DFT results

BaCuP7 (P2_1, monoclinic); DFT-HSE06; theoretical E_g (direct) 2.00 eV
CaO13U4 (P-1, triclinic); DFT-r2SCAN; enthalpy of formation -3.25 eV/atom
CaN2Sn (R-3m, rhombohedral); DFT-HSE06; theoretical bandgap 2.77 eV [measured: band gap 2.3 eV (UV-vis diffuse reflectance)]
Sr2HfReO6 (I4/m); DFT-r2SCAN; enthalpy of formation -2.97 eV/atom
GeSiTh (P-6m2, hexagonal); DFT-r2SCAN; density 8.53 g/cm^3; ΔE vs. competing phases 98 meV per atom; cohesive energy per atom 5.38 eV/atom; Fermi-level density of states 0.44 per eV per atom
α-tungsten disilicide; DFT-PBE; volume 13.7 A^3/atom [measured: volume 13.48 Å³/atom (diffraction)]
CsLiBr2 (P4/nmm); DFT-HSE06; theoretical E_g (direct) 5.71 eV
BaBeO6Si2 (P2_1, monoclinic); DFT-HSE06; theoretical bandgap 7.08 eV
Ca2NF (calcium nitride fluoride) (I4_1/amd, tetragonal), compare: mixture; LDA against the same mixture; E(compound) − E(competing-phase mixture) in DFT-LDA -80 meV per atom
CaCo2O4 (Pmmn, orthorhombic); r2SCAN+U; volume 10.7 A^3/atom
BaBeO4Si (P6_3, hexagonal); G0W0@r2SCAN (with r2SCAN's spin-orbit coupling added); theoretical spin-orbit-corrected G0W0 minimum direct gap 7.69 eV; theoretical E_g,dir − E_g (G0W0+SOC) 0.12 eV
Cl2NbSe2 (C2/m, monoclinic); vdW-DF-cx; theoretical bandgap 0.39 eV